DFT results

crystal & space group & case & method & remark & highest zone-center phonon [cm-1] & experiment \\
\hline
Nb2RuCo & P4/mmm & - & GGA-PBEsol & not the ground state; without LO-TO splitting & 218 & - \\
ordered HgSe0.5Te0.5 & R3m & - & Stillinger-Weber (force field) & without LO-TO splitting & 206 & - \\
molybdenum(IV) sulfide & - & 2D sheet, strained +2.4% along both in-plane axes & non-SCC DFTB+LJ (tight binding) & without LO-TO splitting & 705 & - \\
CoNiAs2 & P-3m1 & under uniaxial strain of -2.4% in the [11-20] direction & PET-MAD-S 1.6 (machine-learned potential) & without LO-TO splitting & 305 & - \\
ordered Cd0.5Zn0.5Te & P3m1 & - & GGA-PBEsol & without LO-TO splitting & 175 & - \\
InB3N4 & P-43m & - & PET-OMat-S (machine-learned potential) & without LO-TO splitting & 952 & - \\
GaAlAsSb & P3m1 & -0.8% uniaxial strain along [0001] & PET-OMAD-S (machine-learned potential) & without LO-TO splitting & 320 & - \\
MgSc2GeO6 & P21/c & under an applied pressure of 5 GPa & GGA-PBEsol & without LO-TO splitting & 710 & - \\
ordered W0.25Mo0.75S1.25Se0.75 & Pm & sheared by +2.25% between the [010] and [001] axes & PET-OMat-S+D3(BJ) (machine-learned potential) & without LO-TO splitting & 445 & - \\
ordered PbZr0.5Hf0.5O3 & P4mm & - & SevenNet-l3i5 (machine-learned potential) & without LO-TO splitting & 749 & - \\
Ti2TaWAl8 & Imm2 & - & PET-OMat-S (machine-learned potential) & without LO-TO splitting & 349 & - \\
wurtzite boron nitride & - & under uniaxial strain of +1.5% in the [0001] direction & PBE+D3(BJ) & without LO-TO splitting & 1110 & unstrained BN (hexagonal, AA' stacking, P63/mmc): highest zone-centre phonon = 1367 cm⁻¹ (infrared spectroscopy) \\
Sr2PdO3 & Immm & under uniaxial strain of +2% in the [001] direction & PET-OMat-S+D3(BJ) (machine-learned potential) & without LO-TO splitting & 637 & - \\
Hf2TiNbN4 & Pmn21 & - & PET-OMAD-S (machine-learned potential) & without LO-TO splitting & 663 & - \\
magnesium tin nitride & R3m & lattice parameters set to MgGeN2 values & DFT-LDA & doubtful; without LO-TO splitting & 783 & - \\
ordered ZnS0.5Te0.5 & R3m & under uniaxial strain of +0.75% in the [0001] direction & MACE-MPA-0 (machine-learned potential) & without LO-TO splitting & 256 & - \\